Computed values

[HSE06] ZnPt2In [Pmm2], -0.5% biaxial strain in the (010) plane: computed energy band gap = 0.00 eV
[PBEsol] In3Ga3AlP7 [R3m]: computed energy band gap = 0.91 eV
[HSE06] ordered GaAs0.4Sb0.6 [Imm2], on the lattice of Al5As2Sb3: computed energy band gap = 0.51 eV
[HSE06] MgY2N [P6_3/mmc]: computed energy band gap = 0.00 eV
[r2SCAN] ordered Ge0.8Sn0.2Te [R-3m] (remark: doubtful: the gap is so narrow that the bands may be crossed or inverted): computed energy band gap = 0.06 eV
[r2SCAN] ZnAl2Te4 [P-42m]: computed energy band gap = 1.99 eV
[HSE06] chalcopyrite ZnSnN2 [I-42d]: computed energy band gap = 1.18 eV
[HSEsol] PtAg3 [Pm-3m], +3% uniaxial strain along [111], other dimensions held: computed energy band gap = 0.00 eV
[r2SCAN+SOC] In4NAs3 [P3m1]: computed energy band gap = 0.00 eV
[r2SCANh] In2GaP2As [C2]: computed energy band gap = 1.49 eV
[HSE06] AgSnSb [F-43m], +2.25% uniaxial strain along [001]: computed energy band gap = 0.00 eV
[HSE03] Au2InSn [R3m]: computed energy band gap = 0.00 eV
[WC] KI2 [R-3m]: computed energy band gap = 1.42 eV
[r2SCAN] gamma-TeO2 [P2_12_12_1], +1.5% shear strain between [010] and [001]: computed energy band gap = 3.49 eV [experiment: unstrained TeO2 (α, P41212): optical gap 3.75 eV]
[PBEsol] Sc4La3BiO12 [P1]: computed energy band gap = 3.32 eV
[AM05] Ga2AlSb3 [I-4m2]: computed energy band gap = 0.37 eV
[HISS+SOC] ordered PbS0.25Se0.5Te0.25 [R3m]: computed energy band gap = 0.34 eV
[HSE06] SrMgAsO4F [C2/c], on the lattice of CaMgAsO4F: computed energy band gap = 6.56 eV
[HSE06+D3(BJ)] Mo3S2Se3Te [Cm]: computed energy band gap = 1.27 eV
[PBEsol0] Ca6ZrSe8 [Fm-3m], at 1 GPa: computed energy band gap = 3.09 eV
[HISS] RuSi [Pnma]: computed energy band gap = 0.00 eV [experiment: RuSi (P213): band gap 0.26 eV (electrical transport)]
[HSE06] Rb3RhH6 [Fm-3m]: computed energy band gap = 4.56 eV
[rVV10] LaHTeSe [Pm]: computed energy band gap = 1.72 eV
[HSE06] LaRuGe2 [R-3m]: computed energy band gap = 0.00 eV